Calculated properties

At the HSE06+D3(BJ)-ATM level, Cs<sub>2</sub>TiBrICl<sub>4</sub> (I4mm) shows a computed electronic band gap of 2.2 eV.

According to DFT-PBE, AlNbO<sub>4</sub> (Cmc2<sub>1</sub>) (remark: doubtful) has a hole eff. mass (directional harmonic avg.) of 1.529 mₑ.

According to PBE+D3(BJ), Hf<sub>2</sub>ZrS<sub>4</sub>Te<sub>2</sub> (C2/m) has a ρ of 6.142 g/cm3, a mean NN distance of 2.608 Å, a unit-cell parameter a of 6.416 Å, a unit-cell parameter b of 11.13 Å, a c of 6.322 Å and a β angle of the conventional unit cell of 95.22 °.

According to DFT-PBEsol, a (001) slab of rutile-type IrO<sub>2</sub> (4.7 Å slab) has an E<sub>surf</sub> of 2.9 J/m².

At the DFT-PBEsol level, a sheet of WMo<sub>2</sub>S<sub>4</sub>TeSe (remark: doubtful) shows an electron affinity (EA) of 3.6 eV.

According to DFT-PBE, the (110) surface of Ge (Ia-3) (7.4 Å film, hydrogen-capped) has an ionization energy of 4.5 eV.

According to DFT (LDA), a (001) slab of α-cristobalite SiO<sub>2</sub> (5.3 Å slab) has an electron affinity (EA) of 4.9 eV. In experiments on SiO2 (amorphous), the electron affinity is 0.9 eV (298 K).

At the DFT-PBEsol level, CrSi (P213) shows a volume of 12 A^3/atom. Experiment gives CrSi (P213) a volume of 12.33 Å³/atom (diffraction).

According to RPBE, MgWO<sub>4</sub> (I4<sub>1</sub>/amd) (remark: doubtful: it includes the strain energy of another functional's geometry) has an enthalpy of formation of -2.2 eV/atom. Experimentally, MgWO4 (P2/c) has a formation enthalpy of -345.2 kcal/mol (298 K).

At the DFT-PBEsol level, a V<sub>N</sub><sup>0</sup> center in Zr<sub>2</sub>AlN MAX phase (32-atom supercell) shows a mean radial shift ⟨Δr⟩ of the defect's first neighbours (negative if inward) of 0.057 Å and a maximum host-atom displacement of 0.059 Å.

At the SevenNet-0 (machine-learned potential) level, Hf<sub>2</sub>ZrCN<sub>2</sub> (Imm2) shows an enthalpy of formation of -1.5 eV/atom.

At the SCAN level, a (010) slab of YIn<sub>2</sub>N<sub>3</sub> (Immm) (9.6 Å slab) shows an electron affinity (EA) of 3.4 eV.

According to DFT-PBE, Si2CGe (R3m) has a volume of 16 A^3/atom.

According to PBE0@PBE, a Zr<sub>i</sub><sup>0</sup> center in ZrO<sub>2</sub> (P4<sub>2</sub>/nmc) (24-atom supercell) has a computed widest gap in the density of states around E<sub>F</sub> of 3.116 eV and a computed electronic gap between occupied and empty levels of 2.496 eV. Measurements on undoped ZrO2 (tetragonal, P42/nmc) find a band gap of 5.8 eV.

At the DFT (r2SCAN) level, a (010) slab of TiNbO<sub>4</sub> (Pnc2) (4.7 Å slab) shows a computed electronic band gap of 0.0 eV.

According to hybrid DFT (HSE06), a Bi<sub>Te</sub> center in a sheet of MoSTe (1 in every 12 substituted) (remark: doubtful) has a total spin magnetic moment of the cell of 1 μ_B.